Computed values

We ran r2SCAN+U+rVV10 on Rb2Cu2MnCl6 (C2/m) and found that its mean atomic volume is 25.1 Å³ per atom.
When Mg2HfAl5 (I4/mmm) is calculated with r2SCAN, the mean atomic volume is 17.7 Å³ per atom.
Measurements on InAs (F-43m) find a volume of 27.79 Å³/atom (diffraction). When indium arsenide (InAs) (P4₂/mnm, No. 136) is calculated with r2SCAN+rVV10, the mean atomic volume is 29.6 Å³ per atom.
When Sc₂SnS (R3m, No. 160) is calculated with r2SCAN, the mean atomic volume is 20.7 Å³ per atom.